We ran DFT (LDA) on L12 FePt3 (space group Pm-3m) (remark: not the ground state) and found that its magnetic moment is 1.02 Bohr magnetons per atom. Experiment gives FePt3 (disordered, Fm-3m) a saturation moment per atom of 1 μB (disordered by plastic deformation, 24.9 at.% Fe).

When Ti4WMn5 (space group P4/mmm) is calculated with DFT-PBEsol, the magnetic moment is 0.15 Bohr magnetons per atom.

We ran DFT-HSE06 on MnAl2 (space group P4/mmm) (parallel (FM) spin order) (remark: doubtful) and found that its magnetic moment is 0.72 Bohr magnetons per atom.

When RbCrVCl6 (space group P312) is calculated with DFT-PBEsol, the magnetic moment is 0.67 Bohr magnetons per atom.

When IrCu2Ni (space group I4/mmm) (-0.8% isotropic strain within the (100) plane) is calculated with DFT-PBEsol, the magnetic moment is 0.20 Bohr magnetons per atom.

We ran r²SCAN+rVV10 on BaSrScFeO6 (space group F-43m) (cell parameters taken from BaSrScTiO6) and found that its magnetic moment is 0.30 Bohr magnetons per atom.

We ran DFT-PBEsol on NpIr2 (space group Fd-3m) and found that its magnetic moment is 1.09 Bohr magnetons per atom.

We ran TASK on Rb3NiO2 (space group P4_2/mnm) and found that its magnetic moment is 0.17 Bohr magnetons per atom.

When Tl2NaSmCl6 (space group Fm-3m) is calculated with DFT-PBEsol, the magnetic moment is 0.50 Bohr magnetons per atom.

We ran DFT-HSE06 on Ba2MnSe4 (space group Fmmm) (uniaxially strained by -3% along [100]) (remark: not the ground state) and found that its magnetic moment is 0.00 Bohr magnetons per atom.

When PuF3 (plutonium trifluoride) (space group P6_3/m) is calculated with DFT-PBEsol, the magnetic moment is 1.25 Bohr magnetons per atom.

When MnSn2O2Cl2 (space group C2/m) (uud spin arrangement) is calculated with B3LYP, the magnetic moment is 0.24 Bohr magnetons per atom.

When Co3Sn4 (space group R-3m) is calculated with DFT-PBEsol, the magnetic moment is 0.20 Bohr magnetons per atom.

We ran DFT-PBEsol on Sr2CrO3H (space group Immm) (remark: not the ground state) and found that its magnetic moment is 0.43 Bohr magnetons per atom.

We ran mTASK on Eu2H3F (space group P-3m1) and found that its magnetic moment is 2.33 Bohr magnetons per atom.

We ran PBEsol+SOC on UNi2Al3 (space group P6/mmm) (remark: not the ground state; doubtful) and found that its magnetic moment is 0.17 Bohr magnetons per atom.

We ran DFT-r2SCAN on Heusler TaCo2Al (-1% isotropic strain within the (001) plane) and found that its magnetic moment is 0.50 Bohr magnetons per atom. When unstrained TaCo2Al (Fm-3m) is measured, the saturation moment per atom is 0.375 μB.

When Mn2CoGe (space group F-43m) (at 4 gigapascals) is calculated with DFT-r2SCAN (remark: doubtful), the magnetic moment is 0.75 Bohr magnetons per atom. In the lab, Mn2CoGe (F-43m) at ambient pressure shows a saturation moment per atom of 0.7475 μB (polycrystal, 5 K, SQUID).

When MnPt2 (space group I4_1/amd) is calculated with DFT-r2SCAN, the magnetic moment is 0.00 Bohr magnetons per atom.

When Ti2NbVO8 (space group P2/m) (+1% isotropic strain within the (001) plane) is calculated with DFT-r2SCAN, the magnetic moment is 0.17 Bohr magnetons per atom.

We ran ωB97X on RbCrF3 (space group C2/m) and found that its magnetic moment is 0.80 Bohr magnetons per atom.

When Re4Fe2CoNi3 (space group P4mm) is calculated with DFT-PBEsol, the magnetic moment is 0.57 Bohr magnetons per atom.

We ran PBE+U on Rb2Ni2ZnO4 (space group C2/c) and found that its magnetic moment is 0.00 Bohr magnetons per atom.

When Hf2Ru3N5 (space group I4/mmm) (cell parameters taken from Hf2Ti3N5) is calculated with DFT-r2SCAN, the magnetic moment is 0.21 Bohr magnetons per atom.

When CdI2-type vanadium ditelluride (collinear AFM, moments changing sign from one (10-11) plane to the next) is calculated with HSE06+D3(BJ), the magnetic moment is 0.00 Bohr magnetons per atom.

When RuAgF6 (space group R-3) is calculated with HLE17, the magnetic moment is 0.38 Bohr magnetons per atom.

We ran DFT-PBEsol on B20 chromium monogermanide (parallel (FM) spin order) and found that its magnetic moment is 0.35 Bohr magnetons per atom.

When Na2Li2IrO4 (space group C2/m) is calculated with optB88-vdW, the magnetic moment is 0.09 Bohr magnetons per atom.

When UAsS (space group I4/mmm) is calculated with PBEsol+SOC (remark: doubtful), the magnetic moment is 0.50 Bohr magnetons per atom. As measured, UAsS (P4/nmm) has a saturation moment per atom of 0.39 μB (4.2 K, spontaneous moment from easy-axis magnetisation).

When Gd3S2F4 (space group I4/mmm) (uniaxially strained by -1.5% along [001]) is calculated with DFT-r2SCAN, the magnetic moment is 2.29 Bohr magnetons per atom.

We ran DFT-HSE06 on Cu2MnSiS3Se (space group Cm) (at 7.5 gigapascals) and found that its magnetic moment is 0.62 Bohr magnetons per atom.

We ran MS-B86bl on Ru6Co (space group R-3m) (at 1.5 gigapascals) and found that its magnetic moment is 0.31 Bohr magnetons per atom.